Bi2FeAlO6 (space group R3) (+2% uniaxial strain along [0001]) was studied in LDA+U, where its net spin moment equals 0.50 Bohr magnetons per atom.

Experiment gives unstrained ThGa2 (Cc type, tetragonal, I41/amd) a band gap of 0 eV (a metal, no gap). ThGa2 (space group I41/amd) (+0.8% biaxial strain in the (001) plane) was studied in DFT-PBEsol, where its calculated bandgap equals 0.00 eV.

Mo2C (space group Pbcn) (+3% biaxial strain in the (001) plane, other dimensions held) was studied in DFT-PBEsol, where its DOS within ~0.4 eV of E_F equals 0.616 states/eV per atom, its energy relative to the unstrained structure equals 47.18 meV/atom and its average in-plane stress (tensile positive) equals 18.89 GPa.

Within GW (G0W0@PBE), matlockite-type SrFCl (space group P4/nmm, No. 129) is found to have a calculated min. direct gap of 8.743 eV.

Ag2CuAl (space group P3m1) (-0.8% uniaxial strain along [11-20]) was studied in DFT-PBEsol, where its atomic volume equals 15.0 Å3/atom.

Experiment gives In3La (Pm-3m) a formation enthalpy of -49.94 kcal/mol (AuCu3 type, 298 K, DTA). the In-La compound In₃La (space group Pm-3m, No. 221) was studied in PET-OMAD-S (machine-learned potential), where its formation energy from the elements equals -0.47 eV atom⁻¹.

A freestanding sheet of tungsten disulphide (both in-plane lattice constants changed by +3%) was studied in DFT-PBE, where its electron affinity (EA) equals 4.40 eV.

NiCo₂SiGe (space group P-6m2, No. 187) ((0001) biaxial strain, ε = -3%) was studied in SevenNet-l3i5 (machine-learned potential), where its energy relative to the unstrained structure equals 18.91 meV/atom and its average in-plane stress (tensile positive) equals -8.561 GPa.

Within PET-OMat-S (machine-learned potential), GaAlNSb (space group P3m1, No. 156) is found to have an atomic volume of 18.4 Å3/atom.

A freestanding sheet of palladium selenite (both in-plane lattice constants changed by +1.5%) was studied in DFT-PBEsol, where its ionisation energy equals 5.41 eV.

MgZnGe₂O₆ (space group Cm, No. 8) was studied in HSE06@PBE, where its calculated bandgap equals 3.86 eV.

titanium niobium nitride (TiNbN₂) (space group P-6m2, No. 187) (under an applied pressure of 2 GPa) was studied in DFT-PBEsol, where its lattice constant a equals 2.929 Å, its c-axis length equals 5.286 Å, its density ρ equals 7.136 g/cc, its average nearest-neighbor distance equals 2.138 Å and its average of the 6 shortest interatomic distances from the Nb site equals 2.162 Å.

Within PET-OMat-S (machine-learned potential), Sm2NiAlO6 (space group P4/mmm) (at 4.5 GPa) is found to have an atomic volume of 10.5 Å3/atom.

Mn2NiCuSb2 (space group R3m) (+1.6% uniaxial strain along [0001]) was studied in DFT-PBEsol, where its lattice constant a equals 4.159 Å, its c-axis length equals 20.81 Å, its density ρ equals 7.602 g/cc, its average nearest-neighbor distance equals 2.541 Å, its minimum first-shell coordination distance d_min of Sb equals 2.539 Å and its maximum first-shell bond length around antimony equals 2.942 Å.

β-gallium(II) selenide ((0001) biaxial strain, ε = +0.8%) was studied in vdW-DF-cx, where its energy relative to the unstrained structure equals 1.220 meV/atom and its average in-plane stress (tensile positive) equals 0.949 GPa.

tungsten ruthenium silicide (WRuSi₄) (space group C2/m, No. 12) was studied in BLYP, where its DOS within ~0.2 eV of E_F equals 0.380 states/eV per atom.

Within DFT (r2SCAN), potassium scandium zirconium oxide (KScZr₂O₆) (space group Amm2, No. 38) is found to have an atomic volume of 14.1 Å3/atom.

praseodymium nickel silicide (PrNi₂Si₃) (space group P6/mmm, No. 191) was studied in DFT-PBEsol, where its calculated bandgap equals 0.00 eV.

HfZrSi2O8 (space group Pm) (on the lattice of HfZrTi2O8) was studied in DFT-PBEsol, where its m_e* equals 1.31 m_0.

sodium mercury oxide (Na₂HgO₂) (space group I4/mmm, No. 139) (+3.6% [100]/[001] shear strain) was studied in PET-OMat-S (machine-learned potential), where its lowest optical phonon frequency at Γ (imaginary shown as negative) equals 113.5 1/cm.

zinc sulfide (ZnS₃) (space group Pmm2, No. 25) (constrained to the MgS₃ lattice) was studied in DFT (r2SCAN) (remark: doubtful), where its DOS within ~0.2 eV of E_F equals 0.165 states/eV per atom and its mean magnitude of the group velocity on the Fermi surface equals 12.89 10⁵ m/s.

Cd₄SbB₃O₁₀ (space group Cm, No. 8) ((010) biaxial strain, ε = -2%) was studied in DFT-PBE, where its calculated min. direct gap equals 2.819 eV.

Within DFT (r2SCAN), cadmium indium aluminum oxide (CdInAlO₄) (space group R3m, No. 160) is found to have an atomic volume of 12.2 Å3/atom.

barium lead hafnium oxide (BaPbHf₂O₆) (space group Pmm2, No. 25) was studied in DFT-PBE, where its atomic volume equals 14.6 Å3/atom.

Experimentally, NiSi (Pmmn) has a = 3.027 Å (powder XRD, on the paper's own axes). Experimentally, unstrained NiSi (B31 (MnP type), Pnma) has a density of 5.86 g/cm³. Within DFT-PBE, nickel monosilicide (space group Pmmn, No. 59) ((001) biaxial strain, ε = +1.5%) is found to have a lattice constant a of 3.077 Å, a cell length b of 3.320 Å, a c-axis length of 4.681 Å, a density ρ of 6.026 g/cc, an average nearest-neighbor distance of 2.340 Å and a minimum first-shell coordination distance d_min of Ni of 2.340 Å.

titanium vanadium molybdenum nitride (TiV₂MoN₄) (space group P3m1, No. 156) (P3m1 configuration, 9% heteroatomic pairs) was studied in TPSS, where its calculated bandgap equals 0.00 eV.

Within DFT-PBE, Ge₂N₂O (space group Cmc2₁, No. 36) is found to have a Debye temperature from elastic constants of 497.8 K.

Ga₂AlP₂N (space group P3m1, No. 156) ((11-20) biaxial strain, ε = -0.5%) was studied in PBE+D3(BJ), where its atomic volume equals 17.3 Å3/atom.

Within DFT-PBE, CaTiS3 (space group P4mm) is found to have a calculated min. direct gap of 0.717 eV.

Within PW91, cesium tungsten nitride (CsW₂N₆) (space group Fd-3m, No. 227) (under an applied pressure of 5 GPa) is found to have a DOS within ~0.4 eV of E_F of 0.966 states/eV per atom.

Within DFT-PBEsol, SnGeO4 (space group P2/c) (-2.4% biaxial strain in the (100) plane) (remark: without LO-TO splitting) is found to have a highest phonon wavenumber at q = 0 (without LO–TO splitting) of 779 1/cm.

Within DFT-PBE, a freestanding sheet of HfMoSe₂Te₂ is found to have an average nearest-neighbor distance of 2.668 Å, a height difference Δz between the highest and lowest atoms of 3.841 Å, a lattice constant a of 3.615 Å, a cell length b of 6.240 Å and an average of the 6 shortest interatomic distances from the Mo site of 2.659 Å.